First-principles data

Calculations on CuAt [F-43m] with r2SCAN yield a volume of 30.4 Å³/atom. With PBEsol, we obtain for Cu5AuAs2 [I4/mmm] a volume of 23.7 Å³/atom. Calculations on IrNi [P4/mmm] with PET-OMat-S (machine-learned potential) yield a volume of 12.7 Å³/atom. Calculations on AgAlS$_{2}$ [P3m1] (-0.5% (10$\bar{1}$0) biaxial strain) with r²SCAN+D3(BJ) yield a volume of 17.9 Å³/atom. Measurements on unstrained AgAlS2 (P3m1) find a volume of 18.14 Å³/atom (diffraction). Calculations on Sc$_{4}$As$_{3}$Se [Cmmm] with rev-vdW-DF2 yield a volume of 20.3 Å³/atom. Calculations on NaAlSe$_{2}$ [P$\bar{3}$m1] with PET-OMat-S (machine-learned potential) yield a volume of 21.6 Å³/atom. Experiment gives NaAlSe2 (C2/c) a volume of 24.88 Å³/atom (diffraction). With PET-OMat-S+D3(BJ) (machine-learned potential), we obtain for LuYO$_{4}$ [Cm] a volume of 12.4 Å³/atom. With HISS+SOC, we obtain for SrCuSn [P4/nmm] a volume of 26.2 Å³/atom. Calculations on Sr$_{2}$CdSn$_{3}$ [Cm] with HSE06 yield a volume of 30.4 Å³/atom. Calculations on SrHfN2 [P4/nmm] with PBEsol yield a volume of 16.3 Å³/atom. With LDA, we obtain for Pb$_{4}$Se$_{3}$S [Pm$\bar{3}$m] a volume of 26.9 Å³/atom. Calculations on Zn$_{5}$SSe$_{4}$ [I$\bar{4}$] with r²SCAN+D3(BJ)-ATM yield a volume of 21.8 Å³/atom. Calculations on Hf$_{3}$TaRh$_{2}$ [P4/mmm] with vdW-DF2 yield a volume of 19.4 Å³/atom. Calculations on MgCN$_{2}$ [R$\bar{3}$m] with LDA yield a volume of 10.4 Å³/atom. With r2SCAN, we obtain for VRu$_{2}$Mg [Fm$\bar{3}$m] (under 10 GPa pressure) a volume of 13.2 Å³/atom. With r²SCAN+D3(BJ)+SOC, we obtain for NaBa$_{4}$CuC$_{2}$O$_{10}$ [I$\bar{4}$2m] a volume of 14.4 Å³/atom. With r2SCAN, we obtain for Hg$_{2}$Zn$_{3}$S$_{4}$Se [R3m] a volume of 22.6 Å³/atom. With SevenNet-l3i5 (machine-learned potential), we obtain for Ta3Te [Pm-3n] a volume of 18.4 Å³/atom. With LDA, we obtain for Y$_{2}$Pt$_{3}$NiAl$_{2}$ [P3m1] a volume of 17.4 Å³/atom. Calculations on Nb3Ni [Pm-3n] with HISS yield a volume of 16.1 Å³/atom. With r²SCAN+rVV10, we obtain for RuAlCl$_{6}$ [R$\bar{3}$m] (remark: not the ground state) a volume of 30.2 Å³/atom. With r²SCAN+rVV10, we obtain for TaNb2N [C2/m] a volume of 14.8 Å³/atom. With PBEsol, we obtain for Co$_{2}$GaGe [Fm$\bar{3}$m] (+4.5% (001) biaxial strain) a volume of 12.1 Å³/atom. With PBEsol, we obtain for Ti$_{4}$SiO [P2/m] a volume of 13.8 Å³/atom. Calculations on V$_{8}$N [Fm$\bar{3}$m] with r2SCAN yield a volume of 12.7 Å³/atom. Calculations on CuAgHgSiSeTe$_{3}$ [P1] with r2SCAN yield a volume of 28.3 Å³/atom. With r²SCAN+rVV10, we obtain for CdHg$_{3}$ZnTe$_{5}$ [Imm2] (under 2 GPa pressure) a volume of 32.0 Å³/atom. Calculations on Bi$_{4}$O$_{7}$ [P$\bar{1}$] (-3% (100) biaxial strain) with PBEsol yield a volume of 14.8 Å³/atom. Measurements on unstrained Bi4O7 (P-1) find a volume of 15.47 Å³/atom (diffraction). Calculations on W5Ag [Cmmm] with optB88-vdW yield a volume of 16.5 Å³/atom. Calculations on CdInAlSe$_{3}$Te [P1] with r2SCAN yield a volume of 29.3 Å³/atom. Calculations on Ru$_{2}$Si [Fm$\bar{3}$m] (under 4 GPa pressure) with optB88-vdW yield a volume of 14.7 Å³/atom. With HSE06, we obtain for Ti$_{2}$AlN MAX phase (+0.5% (0001) biaxial strain) a volume of 13.0 Å³/atom.